Simulation summary

Calculations on SrS<sub>2</sub> (space group C2/c, No. 15) (in the SrSe<sub>2</sub> lattice) with HSE12 yield a calculated smallest direct gap of 3.046 eV.
With HSE06, we obtain for Cu<sub>2</sub>ZnSiS<sub>2</sub>Se<sub>2</sub> (space group Fmm2, No. 42) (under an applied pressure of 6 GPa) a calculated smallest direct gap of 2.252 eV.
With evGW0@PBEsol, we obtain for Ba2TlIO6 (space group R-3) a calculated smallest direct gap of 4.530 eV.
With HSE06, we obtain for BaSrZn3O5 (space group Amm2) (remark: doubtful) a calculated smallest direct gap of 1.884 eV.
With HSE06, we obtain for Li2S (space group Pnma) a calculated smallest direct gap of 5.177 eV.
With DD-r²SCANH, we obtain for griceite (LiF) (+1.6% biaxial strain in (110), no Poisson relaxation) a calculated smallest direct gap of 15.21 eV. Measurements on unstrained LiF (Fm-3m) find a band gap of 13.7 eV (single crystal, direct).
Calculations on MgZnO<sub>2</sub> (space group P-4m2, No. 115) (under an applied pressure of 3 GPa) with GW (G0W0@r²SCAN) yield a calculated smallest direct gap of 4.227 eV. When MgZnO2 (alloy, P63mc) is measured, the band gap is 4.5 eV (film).
Calculations on NaLi<sub>2</sub>AgI<sub>4</sub> (space group I-42m, No. 121) (-1.5% [110] uniaxial strain) with TPSSh yield a calculated smallest direct gap of 4.113 eV.